{"formula": "ZrCl4", "sg": "Fdd2, orthorhombic", "xc": "r2SCAN+D4", "volume [Å3/atom]": 26.1, "lab value": "ZrCl4 (P2/c): volume = 27.82 Å³/atom (diffraction)"}